DFT results

According to DFT (PBEsol), Cd3Zn3SeTe5 (P3m1) has a calculated smallest direct gap of 0.265 eV.

At the r2SCAN+rVV10 level, Sc6InN7 (R-3) shows a calculated smallest direct gap of 1.869 eV.

When BaTiO3 (tetragonal, P4mm) at ambient pressure is measured, the smallest direct gap is 3.05 eV (single crystal, 298 K, from k^2 extrapolation, optical absorption edge). According to GLLB-SC, rhombohedral BaTiO3 (R3m) (at 4 GPa) has a calculated smallest direct gap of 4.208 eV.

At the optB88-vdW level, Ga4TeS3 (P3m1) (remark: doubtful: the gap is so narrow that the bands may be crossed or inverted) shows a calculated smallest direct gap of 0.051 eV.

At the MN12-SX level, OsGaAl (I4mm) shows a calculated smallest direct gap of 2.096 eV.

According to r2SCAN meta-GGA, KLiPdCl6 (P312) (-2.4% biaxial strain in the (11-20) plane) has a calculated smallest direct gap of 1.750 eV.

In the lab, ZnS (cubic, F-43m) at ambient pressure shows a band gap of 3.8 eV (single crystal). According to DFT (PBEsol), ZnS (P6_3mc) (at 2.5 GPa) has a calculated smallest direct gap of 2.223 eV.

At the HSE06 hybrid DFT level, GaAl2As2Sb (I-4m2) (+0.75% uniaxial strain along [100]) shows a calculated smallest direct gap of 1.665 eV.

At the DFT (PBEsol) level, Pb2Cd2SSe3 (Pm) (+3.6% shear strain between [001] and [010]) shows a calculated smallest direct gap of 0.443 eV.

According to r2SCAN meta-GGA, Ba2LaNbO6 (I4/m) (-0.8% uniaxial strain along [100]) has a calculated smallest direct gap of 3.716 eV.

At the PBE0 level, ScIn2N3 (P-3m1) (-1.5% biaxial strain in the (0001) plane, other dimensions held) shows a calculated smallest direct gap of 3.070 eV.

According to HSE06 hybrid DFT, Al2SSe2 (Cc) (-2% biaxial strain in the (010) plane) has a calculated smallest direct gap of 3.654 eV.

At the DFT (PBEsol) level, RbLiS (F-43m) shows a calculated smallest direct gap of 2.521 eV.

As measured, unstrained CdTe (zincblende, F-43m) has a band gap of 1.43 eV (298 K). At the HSE06 hybrid DFT level, zinc-blende CdTe (F-43m) (-2% biaxial strain in the (110) plane) shows a calculated smallest direct gap of 1.489 eV.

According to BLYP+SOC, AuCd2InS4 (I-42m) (remark: doubtful: the gap is so narrow that the bands may be crossed or inverted) has a calculated smallest direct gap of 0.034 eV.

At the HISS level, HgZn3Se3Te (Pmm2) shows a calculated smallest direct gap of 1.688 eV and a hole mass (harmonic mean over directions) of 0.264 m_e.

According to HSE06 hybrid DFT, RbBiOTe (R3m) has a calculated smallest direct gap of 1.825 eV.

At the DD-RSH-CAM level, SrGaH5 (P2_1) shows a calculated smallest direct gap of 5.179 eV.

At the LC-ωPBE+SOC level, LaInSeS (Pm) (on the lattice of LaAlSeS) shows a calculated smallest direct gap of 5.621 eV.

According to HSE06 hybrid DFT, InGaAl2Sb4 (P-42m) has a calculated smallest direct gap of 1.110 eV.

According to GW (G₀W₀@PBE), KLiSe (P4/nmm) has a calculated smallest direct gap of 4.272 eV.

According to r2SCAN-L, Rb4AgH5 (R-3m) (on the lattice of Rb4KH5) has a calculated smallest direct gap of 1.643 eV.

According to rSCAN, BaInSb (P3m1) has a calculated smallest direct gap of 0.776 eV.

Experimentally, Cs2PtCl6 (Fm-3m) has an optical gap of 2.16 eV (powder). At the HSE06@PBE level, vacancy-ordered double perovskite Cs2PtCl6 (Fm-3m) shows a calculated smallest direct gap of 3.391 eV.

At the TASK level, Li6S2Se (I4/mmm) (-1.5% biaxial strain in the (001) plane) shows a calculated smallest direct gap of 5.059 eV.

According to DD-PBE0, ScGaAlN3 (I4mm) (at 10 GPa) has a calculated smallest direct gap of 1.449 eV.

According to rVV10, CuAgS4O10 (P-1) (remark: doubtful: the gap is so narrow that the bands may be crossed or inverted) has a calculated smallest direct gap of 0.074 eV.

According to GW (G₀W₀@r2SCAN), Li2SrSe2 (P-3m1) has a calculated smallest direct gap of 4.869 eV.

According to r2SCAN meta-GGA, MgCdGe2P3As (P1) (+4.5% uniaxial strain along [010], other dimensions held) has a calculated smallest direct gap of 1.167 eV.

According to GLLB-SC, B2AsSb (R3m) (-3% uniaxial strain along [1-100]) has a calculated smallest direct gap of 1.448 eV.

Experimentally, YNbO4 (monoclinic fergusonite, C2/c) has a band gap of 4.55 eV (powder, UV-vis diffuse reflectance). According to HSE06 hybrid DFT, tetragonal YNbO4 has a calculated smallest direct gap of 5.641 eV.

According to HSE06 hybrid DFT, InAl3AsSb3 (Amm2) has a calculated smallest direct gap of 1.023 eV.